{"compound": "orthorhombic Co2 Cu1 Mo4 Ni1", "space_group": "Pmm2", "system": "2/2 superlattice", "method": "PET-OMat-S (machine-learned potential)", "formation energy [eV/atom]": 0.08}
{"compound": "tetragonal Cu2 Mg1 Se4 Sn1", "space_group": "P4̄2m", "method": "DFT-r2SCAN", "formation energy [eV/atom]": -0.62}
{"compound": "orthorhombic Ge1 Pd1 Ti1", "space_group": "Pnma", "method": "LAK", "remark": "doubtful: it includes the strain energy of another functional's geometry", "formation energy [eV/atom]": -0.60}
{"compound": "orthorhombic Cu5 Ni5 Ti2", "space_group": "Pmma", "system": "2/2 superlattice", "method": "DFT-r2SCAN", "formation energy [eV/atom]": -0.16}
{"compound": "tetragonal Au2 Sn2 Sr1", "space_group": "P4/nmm", "method": "PET-MAD-S 1.6 (machine-learned potential)", "formation energy [eV/atom]": -0.57}
{"compound": "orthorhombic Mn1 Ni1 S1 Se1", "space_group": "Pmm2", "system": "1/1 superlattice", "method": "r²SCAN+rVV10", "formation energy [eV/atom]": -0.39}
{"compound": "RuWO4", "space_group": "P-421m", "system": "2 + 2 superlattice", "method": "DFT (LDA)", "remark": "doubtful: it includes the strain energy of another functional's geometry", "formation energy [eV/atom]": -1.98}
{"compound": "tetragonal Cd2 Ir1 Sn2", "space_group": "P4/nbm", "system": "2/2 superlattice", "method": "PET-OMat-S (machine-learned potential)", "formation energy [eV/atom]": -0.02}
{"compound": "IrSi2", "space_group": "C2/m", "method": "TM", "remark": "doubtful: it includes the strain energy of another functional's geometry", "formation energy [eV/atom]": -0.55}
{"compound": "tetragonal Er1 S4 V1", "space_group": "I4₁/amd", "method": "DFT-PBEsol", "formation energy [eV/atom]": -1.16}
{"compound": "tetragonal Cs1 Fr1 H2 Pt1", "space_group": "P4/nmm", "system": "4/4 superlattice", "method": "vdW-DF2", "formation energy [eV/atom]": -0.43}
{"compound": "A15 Cr₃Pt", "space_group": "Pm3̄n", "method": "SevenNet-0 (machine-learned potential)", "formation energy [eV/atom]": -0.11}
{"compound": "InGa2As2Sb", "space_group": "Imm2", "method": "DFT-PBEsol", "formation energy [eV/atom]": -0.18}
{"compound": "full-Heusler FeCo₂Al", "method": "MACE-MPA-0 (machine-learned potential)", "formation energy [eV/atom]": -0.34, "observed": "FeCo2Al (alloy, Pm-3m): formation enthalpy -90 kJ/mol (298 K, high-temperature direct synthesis calorimetry)"}
{"compound": "orthorhombic Al2 Pd1 Pt1 Y4", "space_group": "Pmm2", "system": "1/1 superlattice", "method": "PET-OMat-S (machine-learned potential)", "formation energy [eV/atom]": -0.74}
{"compound": "Sc2AgMg", "space_group": "Cmcm", "method": "rMS-RPBEl", "remark": "doubtful: it includes the strain energy of another functional's geometry", "formation energy [eV/atom]": -0.19}